Calculated properties

Within r²SCAN, CaZn<sub>5</sub> (space group P6/mmm, #191) is found to have a volume of 17.0 Å³ per atom.

Within r²SCAN, FeB-type zirconium monosilicide is found to have a volume of 17.7 Å³ per atom. As measured, it has a volume of 17.41 Å³/atom (diffraction).

CrVO4-type iron(III) vanadate was studied in r²SCAN+U, where its volume equals 11.9 Å³ per atom. When FeVO4 (Cmcm) is measured, the volume is 11.86 Å³/atom (diffraction).

Within r²SCAN+rVV10, In3Te2 (space group P-3m1) is found to have a volume of 31.6 Å³ per atom.

Within r²SCAN, Ag2Mo3Te3O16 (space group C2) is found to have a volume of 14.3 Å³ per atom. Experimentally, it has a volume of 14.22 Å³/atom (293 K, diffraction).

wurtzite LiBr (space group P63mc) was studied in r²SCAN, where its volume equals 25.0 Å³ per atom. Measurements on LiBr (Fm-3m) find a volume of 20.81 Å³/atom (diffraction).

ZnVO(SeO<sub>3</sub>)<sub>2</sub> (space group P2<sub>1</sub>/c, #14) was studied in r²SCAN+U, where its volume equals 14.1 Å³ per atom. When ZnVO(SeO3)2 (P21/c) is measured, the volume is 14.12 Å³/atom (293 K, diffraction).

TlBSe<sub>3</sub> (space group Cc, #9) was studied in r²SCAN+rVV10, where its volume equals 24.0 Å³ per atom. In the lab, it shows a volume of 24.00 Å³/atom (diffraction).

CaPt<sub>2</sub>Au<sub>4</sub> (space group I4/mmm, #139) was studied in r²SCAN, where its volume equals 18.6 Å³ per atom.

Within r²SCAN, L11 NiCu (space group R-3m, #166) is found to have a volume of 10.9 Å³ per atom.

Within r²SCAN, CdWN<sub>2</sub> (space group P6<sub>3</sub>/mmc, #194) is found to have a volume of 12.6 Å³ per atom.

Heusler YAg<sub>2</sub>In was studied in r²SCAN, where its volume equals 21.0 Å³ per atom. Experimentally, it has a volume of 20.66 Å³/atom (diffraction).

Within r²SCAN, wurtzite cadmium selenide (space group P6<sub>3</sub>mc, #186) is found to have a volume of 28.9 Å³ per atom. Measurements on it find a volume of 28.05 Å³/atom (diffraction).

BaMn<sub>2</sub>Fe<sub>4</sub>O<sub>11</sub> (space group P6<sub>3</sub>/mmc, #194) was studied in r²SCAN+U, where its volume equals 10.6 Å³ per atom.

Fe<sub>3</sub>CoGa (space group Cm, #8) was studied in r²SCAN, where its volume equals 12.0 Å³ per atom.

Sc<sub>4</sub>RhIn (space group F-43m, #216) was studied in r²SCAN, where its volume equals 21.7 Å³ per atom.

Within r²SCAN, cobalt thiogallate (CoGa<sub>2</sub>S<sub>4</sub>) (space group I-4, #82) is found to have a volume of 20.7 Å³ per atom.

Zr<sub>5</sub>CuIn<sub>3</sub> (space group P-62m, #189) (non-spin-polarized) was studied in r²SCAN, where its volume equals 21.4 Å³ per atom.

ThRu<sub>2</sub>P<sub>2</sub> (space group Pnma, #62) was studied in r²SCAN, where its volume equals 16.4 Å³ per atom.

cuprous telluride (Cu<sub>2</sub>Te) (space group C2/m, #12) was studied in r²SCAN+rVV10, where its volume equals 18.7 Å³ per atom.

Within r²SCAN, LaZr9O20 (space group P1) is found to have a volume of 11.9 Å³ per atom.

TlSn3Te4 (space group Cmmm) was studied in r²SCAN+rVV10, where its volume equals 31.7 Å³ per atom.

ZnAlAsSe (space group R3m, #160) was studied in HSE06+D3, where its volume equals 22.1 Å³ per atom.

Within r²SCAN, Gd<sub>3</sub>Pd<sub>4</sub> (space group R-3, #148) is found to have a volume of 21.1 Å³ per atom.

Within r²SCAN, copper germanide (Cu<sub>3</sub>Ge) (space group Pm-3m, #221) is found to have a volume of 12.4 Å³ per atom.

BaBiSb (space group P2<sub>1</sub>/m, #11) was studied in r²SCAN, where its volume equals 37.3 Å³ per atom.

Within r²SCAN, Ti6AlSi (space group P-6m2) is found to have a volume of 16.0 Å³ per atom.

Within HSE, KNbSI4 (space group C2) is found to have a volume of 41.2 Å³ per atom.

RbAuS (space group Cmcm, #63) was studied in r²SCAN+rVV10, where its volume equals 28.8 Å³ per atom. In experiments on it, the volume is 29.63 Å³/atom (diffraction).

CaCo<sub>2</sub>Si<sub>2</sub> (space group I4/mmm, #139) was studied in r²SCAN, where its volume equals 14.8 Å³ per atom.

Fe5Pd (space group Cmmm) was studied in r²SCAN, where its volume equals 12.5 Å³ per atom.

TbBiO<sub>3</sub> (space group R3c, #161) was studied in HSE, where its volume equals 16.6 Å³ per atom.